Computed values

orthorhombic AgCd₂InS₄ in Pmn2₁, #31 by DFT-HSE06 → calculated direct band gap 1.87 eV
Sr2PbO4-type Cd₂SnO₄ by DFT-HSE06 → calculated direct band gap 2.12 eV, calculated band gap in the presence of spin-orbit coupling 2.08 eV, mass density 7.63 g/cc, decomposition energy ΔE_d (compound minus competing phases) 21 meV/atom
rhombohedral LaOF in R-3m by DFT-HSE06 → calculated direct band gap 5.86 eV
Ag4Hg3Sn2Se9 in P1 by DFT-HSE06 → calculated direct band gap 1.00 eV
CsGaSe3 in P21/c by DFT-PBEsol → calculated direct band gap 1.69 eV [expt.: optical gap = 2.17 eV (at an unstated temperature, by diffuse reflectance, on a powder)]
rhombohedral KAgSrNb₆Cl₁₈ in R3, #146 by DFT-HSE06 → calculated direct band gap 1.37 eV, calculated band gap in the presence of spin-orbit coupling 1.37 eV, mass density 3.57 g/cc, decomposition energy ΔE_d (compound minus competing phases) 43 meV/atom
monoclinic BiTiO₃Br in C2/m, #12 by DFT-HSE06 → calculated direct band gap 3.49 eV, calculated band gap in the presence of spin-orbit coupling 2.97 eV
orthorhombic BaUSi₂O₈ in Cmcm, #63 by DFT-HSE06 → calculated direct band gap 4.69 eV
rhombohedral La₂(CN₂)₃ in R3̄c, #167 by DFT-HSE06 → calculated direct band gap 5.00 eV
o-Zr₃N₄ by DFT-r2SCAN → calculated direct band gap 1.46 eV [expt.: Zr3N4 (cubic (c-Zr3N4), I-43d): band gap = 1.6 eV]
scheelite-type KTcO₄ by DFT-HSE06 → calculated direct band gap 4.71 eV, calculated band gap in the presence of spin-orbit coupling 4.71 eV
hexagonal LuI₃ in P6₃/mmc, #194 by DFT-HSE06 → calculated direct band gap 2.83 eV, calculated band gap in the presence of spin-orbit coupling 2.72 eV [expt.: LuI3 (R-3): band gap = 4.2 eV]
monoclinic ordered Mg₀.₈Zn₀.₂O in C2/m, #12 by DFT-HSE06 → calculated direct band gap 5.78 eV, mass density 4.30 g/cc, decomposition energy ΔE_d (compound minus competing phases) 24 meV/atom
D-type Er₂Si₂O₇ by DFT-HSE06 (remark: 4f levels left out) → calculated direct band gap 6.78 eV
tetragonal SrAu₂O₄ in I4₁/a, #88 by DFT-HSE06 → calculated direct band gap 3.27 eV, calculated band gap in the presence of spin-orbit coupling 3.14 eV
langasite-type Ba₃Ga₃TaSi₂O₁₄ by DFT-HSE06 → calculated direct band gap 5.74 eV
tetragonal AgCuAl₂Te₄ in I4̄, #82 by HSE06+D3 → calculated direct band gap 2.33 eV, calculated band gap in the presence of spin-orbit coupling 2.12 eV, mass density 5.51 g/cc, decomposition energy ΔE_d (compound minus competing phases) 6 meV/atom
triclinic Na₂Cu(C₃H₂O₃N₃)₄·6H₂O in P1̄, #2 by DFT-HSE06 → calculated direct band gap 4.50 eV
orthorhombic ScInTe₃ in Cmc2₁, #36 by DFT-HSE06 → calculated direct band gap 1.38 eV, calculated band gap in the presence of spin-orbit coupling 0.96 eV
trigonal BaMg₅Sb₄ in P3̄m1, #164 by r²SCAN+rVV10 → calculated direct band gap 1.57 eV
hexagonal Mg(SH)Cl in P6₃mc, #186 by DFT-HSE06 → calculated direct band gap 4.83 eV
rhombohedral CdGa₂GeO₆ in R3, #146 by DFT-HSE06 → calculated direct band gap 3.71 eV
hexagonal BaGa(BO₃)F₂ in P6₃/m, #176 by r²SCAN+rVV10 → calculated direct band gap 6.43 eV
Cs4MgCl6 in R-3c by DFT-HSE06 → calculated direct band gap 6.06 eV
monoclinic BaSiP₂ in C2/c, #15 by DFT-HSE06 → calculated direct band gap 1.45 eV, calculated band gap in the presence of spin-orbit coupling 1.44 eV
monoclinic Mg₂Ta₂O₇ in P2₁/c, #14 by DFT-HSE06 → calculated direct band gap 6.04 eV
Gd10S19 in P42/n by DFT-HSE06 → calculated direct band gap 1.24 eV
Gd2HgO4 in C2/m by DFT-HSE06 → calculated direct band gap 3.78 eV, calculated band gap in the presence of spin-orbit coupling 3.71 eV
Sm2Sn2O7 in Fd-3m by DFT-HSE06 (remark: 4f levels left out) → calculated direct band gap 4.58 eV, calculated band gap in the presence of spin-orbit coupling 4.56 eV
orthorhombic Si₂Se in Cmcm, #63 by DFT-HSE06 → calculated direct band gap 0.57 eV, calculated band gap in the presence of spin-orbit coupling 0.56 eV
monoclinic LiInP₂Se₆ in C2, #5 by HSE06+D3 → calculated direct band gap 2.25 eV, calculated band gap in the presence of spin-orbit coupling 2.11 eV, mass density 4.80 g/cc, decomposition energy ΔE_d (compound minus competing phases) -27 meV/atom
triclinic Ba₂Zr₃RuF₂₀ in P1, #1 by DFT-HSE06 → calculated direct band gap 2.65 eV